Computed values

| Formula | Space group | Functional | Volume [Å³/atom] | expt. |
|---|---|---|---|---|
| hexagonal Cu10Ge3 | P63, hexagonal | DFT-r2SCAN | 12.5 | - |
| tetragonal Sr2RhPd3Bi4 | P-4m2, tetragonal | r2SCAN+rVV10 | 24.9 | - |
| monoclinic C5H6ClCrNO3 | Cc, monoclinic | r2SCAN+rVV10 | 11.4 | volume = 11.87 Å³/atom (120 K, diffraction) |
| tetragonal Cs2AgMg2F7 | I4/mmm, tetragonal | DFT-r2SCAN | 15.6 | - |
| C13H19NO4S | P21 | r2SCAN+rVV10 | 8.1 | - |
| tetragonal Au5ZnSn | P4/mmm, tetragonal | DFT-r2SCAN | 18.8 | - |
| trigonal PaNbMoO6 | P-31c, trigonal | r2SCAN+U | 12.9 | - |
| monoclinic Ca2Ag3Au | Cm, monoclinic | DFT-r2SCAN | 22.8 | - |
| monoclinic Li4OsTcO6 | C2, monoclinic | DFT-r2SCAN | 8.9 | - |
| tetragonal Cs2SrPa2S7 | I4/mmm, tetragonal | r2SCAN+rVV10 | 31.4 | - |
| tetragonal Ti2TaZn | P4/mmm, tetragonal | DFT-r2SCAN | 16.7 | - |
| orthorhombic Cs2LiCl3 | Cmcm, orthorhombic | r2SCAN+rVV10 | 30.6 | - |
| cubic Th6Mn23 | Fm-3m, cubic | DFT-r2SCAN | 18.3 | volume = 16.93 Å³/atom (diffraction) |
| orthorhombic CrPuS3 | Pnma, orthorhombic | DFT-r2SCAN | 18.7 | - |
| V4ZnAsN2 | P-6m2 | DFT-r2SCAN | 11.7 | - |
| hexagonal MgGa2 | P6/mmm, hexagonal | DFT-r2SCAN | 18.1 | MgGa2 (P63/mmc): volume = 19.01 Å³/atom (diffraction) |